Q: What does PBE give for A15 Nb3Pt in Pm-3n?
A: The volume is 17.5 Å³/atom.
Experimentally, Nb3Pt (Pm-3n) has a volume of 17.13 Å³/atom (diffraction).

Task: estimate the r2SCAN+rVV10 result for rhombohedral TlSnF<sub>3</sub> in R3m, No. 160.
Answer: volume 19.8 Å³/atom

Task: estimate the r2SCAN result for monoclinic Na<sub>2</sub>Pd<sub>2</sub>In in C2/c, No. 15.
Answer: volume 22.1 Å³/atom

Q: What does r2SCAN give for Cs2Zn3N2S in Cm?
A: The volume is 24.1 Å³/atom.

Task: estimate the r2SCAN+rVV10 result for orthorhombic KOH·3H<sub>2</sub>O in Cmm2, No. 35.
Answer: volume 7.7 Å³/atom

Task: estimate the HSE06+D3 result for triclinic SO<sub>3</sub>I<sub>2</sub>Cl in P-1, No. 2.
Answer: volume 22.5 Å³/atom

Q: What does r2SCAN+rVV10 give for rhombohedral Cu<sub>3</sub>Mg(OH)<sub>6</sub>Cl<sub>2</sub> in R-3m, No. 166?
A: The volume is 10.3 Å³/atom.
In experiments on Cu3Mg(OH)6Cl2 (P-3m1), the volume is 10.88 Å³/atom (293 K, diffraction).

Task: estimate the r2SCAN result for tetragonal NiZnGe in P4/mbm, No. 127.
Answer: volume 14.2 Å³/atom

Q: What does HSE06 give for tetragonal Li<sub>2</sub>Ag<sub>2</sub>TiS<sub>4</sub> in I-42m, No. 121?
A: The volume is 21.4 Å³/atom.

Q: What does r2SCAN give for triclinic CdS<sub>2</sub>O<sub>7</sub> in P-1, No. 2?
A: The volume is 16.1 Å³/atom.

Task: estimate the r2SCAN+U result for Mg3Fe3O8 in C2/m.
Answer: volume 10.7 Å³/atom

Task: estimate the r2SCAN+U result for orthorhombic TlFeOF<sub>2</sub> in Imma, No. 74.
Answer: volume 13.6 Å³/atom

Task: estimate the PBEsol result for orthorhombic La<sub>5</sub>Ni<sub>2</sub>Sn in Ima2, No. 46.
Answer: volume 27.0 Å³/atom

Q: What does r2SCAN give for trigonal RaInGeH in P3m1, No. 156?
A: The volume is 25.5 Å³/atom.

Q: What does r2SCAN+U give for Tl4Cr8O25 in Cm?
A: The volume is 15.8 Å³/atom.

Q: What does PBE give for ThTiB4 in Cmmm?
A: The volume is 11.4 Å³/atom.

Task: estimate the r2SCAN+U result for rhombohedral CaVF<sub>6</sub> in R-3, No. 148.
Answer: volume 15.0 Å³/atom

Q: What does r2SCAN give for orthorhombic LiTaO<sub>3</sub> in Pnma, No. 62?
A: The volume is 10.1 Å³/atom.
Measurements on LiTaO3 (R3c) find a volume of 10.56 Å³/atom (diffraction).

Q: What does r2SCAN give for cubic AcIn<sub>3</sub> in Pm-3m, No. 221?
A: The volume is 29.5 Å³/atom.

Q: What does rev-vdW-DF2 give for monoclinic LiGe<sub>2</sub>ICl<sub>4</sub> in C2, No. 5?
A: The volume is 26.2 Å³/atom.

Q: What does r2SCAN give for Eu2C6SF in P3m1?
A: The volume is 13.5 Å³/atom.

Q: What does PBE give for orthorhombic Zr<sub>2</sub>O<sub>3</sub> in Pnma, No. 62?
A: The volume is 11.3 Å³/atom.

Q: What does PBE+U give for orthorhombic Ni<sub>2</sub>PtO<sub>4</sub> in Cmmm, No. 65?
A: The volume is 11.5 Å³/atom.

Q: What does r2SCAN give for tetragonal Ba<sub>4</sub>Fe<sub>3</sub>ZrO<sub>12</sub> in P4/mmm, No. 123?
A: The volume is 12.9 Å³/atom.